Formula; Symmetry; Case; Functional; Result; measured
niobium monoxide; Pm-3m, cubic; -1.5% uniaxial deformation along [111]; SCAN; density of states N(E) averaged over approximately E_F ± 0.2 eV 0.330 states/eV per atom; -
alpha-bismuth oxide; P21/c, monoclinic; (001) biaxial strain, ε = +1.5%; SevenNet-l3i5 (machine-learned potential); mean atomic volume 17.5 Å3/atom; unstrained Bi2O3 (P21/c): volume = 16.51 Å³/atom (diffraction)